| formula | space group | system | functional | result | experimental value |
|---|---|---|---|---|---|
| CaZrO3 | Cc | no spin | r²SCAN | volume 13.0 Å³/atom | CaZrO3 (Pm-3m): volume = 12.99 Å³/atom (diffraction) |
| BiCl3 | P21/m | - | r2SCAN+D4 | density ρ 5.04 g/cm³; formation energy with respect to competing phases -263 meV/atom | BiCl3 (phase not stated): density = 4.75 g/cm³ (298 K) |
| BaSbO2Cl | Cmcm | - | PBE | volume 21.8 Å³/atom | volume = 20.63 Å³/atom (diffraction) |
| Zr2Br3Cl | Cm | start: r²SCAN | GW (G₀W₀@r2SCAN) | theoretical energy gap 0.97 eV | - |
| LiFe2SbO6 | Pmn2_1 | - | r²SCAN | magnetization M 0.00 μB/atom | - |
| Li2TeI6 | R-3 | - | optB86b-vdW | theoretical energy gap 1.87 eV | - |
| Zn2SiS4 | Pmn21 | - | r2SCAN+rVV10 | formation energy from the elements -0.87 eV per atom | - |
| RbInTe2 | I4/mcm | - | r2SCAN+rVV10 | density ρ 5.27 g/cm³; formation energy with respect to competing phases -85 meV/atom; E_coh per atom 3.02 eV per atom | - |
| LiBi(BO3)2 | R-3 | - | r²SCAN | formation energy from the elements -1.96 eV per atom | - |
| Bi2ScO4Br | P4/mmm | - | r²SCAN | magnetization M 0.00 μB/atom | - |
| ScNiP | P-62m | - | PBE | volume 14.1 Å³/atom | - |
| KTaSe3 | P63mc | - | a learned potential, which relaxed it where DFT didn't | MLIP-optimized volume 27.37 Å³/atom; formation energy (MLIP relaxation, no DFT) -1.043 eV per atom; E_hull (ML potential only, no DFT relaxation) 33 meV/atom | - |